DFT results

Crystal  Symmetry  measured  Method  Remark  E_form [eV/atom]
AuTi₄Hf₂Sb  Pm  -  r2SCAN  -  -0.37
Ag₅Ta  P-62m  -  HSE06  doubtful: it includes the strain energy of another functional's geometry  0.34
ordered YAs₀.₅Sb₀.₅  P-3m1  -  PBEsol  -  -1.31
Pb2HgS3  I4/mmm  -  MACE-MPA-0 (machine-learned potential)  -  -0.34
TaNbIr6  P-6m2  -  MACE-MPA-0 (machine-learned potential)  -  -0.59
Cd₂MgCaBa₂P₂As₂  Cm  -  r2SCAN  -  -1.00
Pt₂Cr  Immm  -  HSE06  not the ground state; doubtful  0.20
CdAl₂O₄ (cadmium aluminum oxide)  R3m  CdAl2O4 (Fd-3m): formation enthalpy = -1917 kJ/mol (298 K, Kubaschewski's thermochemical tables)  PBEsol  -  -2.46
ordered Rb₀.₈Cs₀.₂H  R-3m  -  r2SCAN  -  -0.26
Fe2TeS6  P42/mnm  -  PBEsol  -  -0.13
Pb2AlBiO6  Fm-3m  -  LDA  doubtful: it includes the strain energy of another functional's geometry  -1.69
Pb₂Ni₂Np  I4/mmm  -  r2SCAN  -  0.03
ordered Cd₀.₂Hg₀.₈Te  I-4  -  revTPSS  -  -0.15
BiSn₂Ag₆Ni₃  P3m1  -  HSE06  -  0.07
ordered PtGe₀.₅Si₀.₅  Pmma  -  LDA  doubtful: it includes the strain energy of another functional's geometry  -0.52
Zr5Cd2C3  R-3m  -  PBEsol  -  -0.68
WAsS₅  C2/c  -  AM05  doubtful: it includes the strain energy of another functional's geometry  -0.09
Zn₅Ag  Cmmm  -  PBEsol+D3(BJ)  doubtful: it includes the strain energy of another functional's geometry  0.01
AlCuRu₂  P4/mmm  -  LDA  -  -0.13
SnRhSc  Pnma  -  HSE06  -  -0.99
Sc₄SbTeSeS  P2/m  -  BEEF-vdW  doubtful: it includes the strain energy of another functional's geometry  -1.35
SnCd₃Se₃Te  Amm2  -  r2SCAN  -  -0.51
Hf4Cr2IrRh  P4/mmm  -  SevenNet-l3i5 (machine-learned potential)  -  -0.53
C₂H₇N₃O₂  P-1  -  LDA  doubtful: it includes the strain energy of another functional's geometry  -0.45